DFT results

## AlBiSe (P21/m, No. 11), +2.4% uniaxial strain along [010], other dimensions held
rVV10 results
remark: without LO-TO splitting
highest Γ-point phonon frequency: 357 cm-1

## B19 WIr
rVV10 results
remark: without LO-TO splitting
highest Γ-point phonon frequency: 178 cm-1

## MgTiCu4In2 (P4/mmm, No. 123)
hybrid DFT (HSE06) results
remark: without LO-TO splitting
highest Γ-point phonon frequency: 246 cm-1

## rhombohedral graphite (C) (R-3m, No. 166), -2% uniaxial strain along [11-20]
GFN1-xTB (tight binding) results
remark: without LO-TO splitting
highest Γ-point phonon frequency: 1561 cm-1
observed: unstrained C (diamond, Fd-3m): highest zone-centre phonon 1332 cm⁻¹ (single crystal, T2g, Raman)

## ZnCdSSe (Pmc21, No. 26)
DFT (r2SCAN) results
remark: without LO-TO splitting
highest Γ-point phonon frequency: 306 cm-1

## dehydroxylated pyrophyllite (Al2Si4O11), +2.25% biaxial strain in the (001) plane, other dimensions held
r²SCAN+D3(BJ) results
remark: without LO-TO splitting
highest Γ-point phonon frequency: 1091 cm-1

## HfTaCu (P4/nmm, No. 129)
HSE12 results
remark: without LO-TO splitting
highest Γ-point phonon frequency: 175 cm-1

## 2H-SiC (P63mc), +6.75% shear strain between [11-20] and [1-100]
DFT (PBEsol) results
remark: without LO-TO splitting
highest Γ-point phonon frequency: 828 cm-1
observed: unstrained SiC (3-layer polytype, F-43m): highest zone-centre phonon 795 cm⁻¹ (Raman)

## AcRhH6 (R-3m, No. 166), -1% biaxial strain in the (0001) plane
hybrid DFT (HSE06) results
remark: without LO-TO splitting
highest Γ-point phonon frequency: 2017 cm-1

## CaBr2 (R-3m)
rev-vdW-DF2 results
remark: without LO-TO splitting
highest Γ-point phonon frequency: 215 cm-1

## LaAuAgGe2 (I-4m2, No. 119)
MACE-MPA-0 (machine-learned potential) results
remark: without LO-TO splitting
highest Γ-point phonon frequency: 231 cm-1

## Hf2InGa (P4/mmm)
HISS results
remark: without LO-TO splitting
highest Γ-point phonon frequency: 209 cm-1

## TiV2Co6Sn3 (Immm, No. 71), at 8 GPa
DFT (PBEsol) results
remark: without LO-TO splitting
highest Γ-point phonon frequency: 287 cm-1

## RbInSnBr6 (P312, No. 149)
DFT (PBEsol) results
remark: without LO-TO splitting
highest Γ-point phonon frequency: 178 cm-1

## Na2YKI5Br (P1, No. 1)
PET-OMat-S (machine-learned potential) results
remark: without LO-TO splitting
highest Γ-point phonon frequency: 171 cm-1

## Ti3Pt2CoAl3 (P-62m, No. 189)
HISS results
remark: without LO-TO splitting
highest Γ-point phonon frequency: 400 cm-1

## SrCdSi (P63/mmc, No. 194)
DFT (PBEsol) results
remark: without LO-TO splitting
highest Γ-point phonon frequency: 277 cm-1

## Sc2InAl3N6 (P3m1, No. 156)
DFT (r2SCAN) results
remark: without LO-TO splitting
highest Γ-point phonon frequency: 764 cm-1

## skippenite (Bi2Se2Te) (R-3m), -0.75% biaxial strain in the (0001) plane
HSE06+D3(BJ) results
remark: without LO-TO splitting
highest Γ-point phonon frequency: 184 cm-1
observed: unstrained Bi2Se2Te (rhombohedral tetradymite-type, R-3m): highest zone-centre phonon 159 cm⁻¹ (300 K, polarised micro-Raman)

## AgZn3InS5 (P1), at 1 GPa
DFT (PBEsol) results
remark: without LO-TO splitting
highest Γ-point phonon frequency: 349 cm-1

## Ga2AlSb3 (P3m1, No. 156)
DFT (PBEsol) results
remark: without LO-TO splitting
highest Γ-point phonon frequency: 324 cm-1

## La6Te4SO (C2/m, No. 12), at 4 GPa
DFT (PBEsol) results
remark: without LO-TO splitting
highest Γ-point phonon frequency: 301 cm-1

## WZ GaAs, +3% biaxial strain in the (11-20) plane
hybrid DFT (HSE06) results
remark: without LO-TO splitting
highest Γ-point phonon frequency: 260 cm-1
observed: GaAs (P63mc): highest zone-centre phonon 267 cm⁻¹ (nanostructure, Raman scattering at room temperature)

## Zr2VRh (P4/mmm, No. 123)
PET-OMat-S (machine-learned potential) results
remark: without LO-TO splitting
highest Γ-point phonon frequency: 215 cm-1

## La2YLuO6 (P21/c, No. 14)
MACE-MPA-0+D3(BJ) (machine-learned potential) results
remark: without LO-TO splitting
highest Γ-point phonon frequency: 606 cm-1

## Cd3MgS2Se2 (R3m, No. 160)
PET-OMat-S (machine-learned potential) results
remark: without LO-TO splitting
highest Γ-point phonon frequency: 344 cm-1

## ScZrRuCo (P4mm, No. 99)
optPBE-vdW results
remark: without LO-TO splitting
highest Γ-point phonon frequency: 296 cm-1

## HfZrIr2As2 (P-4m2, No. 115)
PET-OMat-S (machine-learned potential) results
remark: without LO-TO splitting
highest Γ-point phonon frequency: 237 cm-1

## Cd7S3SeTe3 (R3m)
PET-OMat-S (machine-learned potential) results
remark: without LO-TO splitting
highest Γ-point phonon frequency: 270 cm-1

## CuGa3As2Te2 (P-4m2, No. 115), +0.5% biaxial strain in the (110) plane
PET-OMat-S+D3(BJ) (machine-learned potential) results
remark: without LO-TO splitting
highest Γ-point phonon frequency: 255 cm-1

## 1T-VS2, +2.4% uniaxial strain along [11-20], other dimensions held
rVV10 results
remark: without LO-TO splitting
highest Γ-point phonon frequency: 382 cm-1
observed: unstrained VS2 (P-3m1): highest zone-centre phonon 390 cm⁻¹ (powder, 5 K, far-infrared absorption in a CsI pellet)

## Cs2KMoBrF5 (I4mm, No. 107), +3% biaxial strain in the (001) plane
DFT (PBEsol) results
remark: without LO-TO splitting
highest Γ-point phonon frequency: 471 cm-1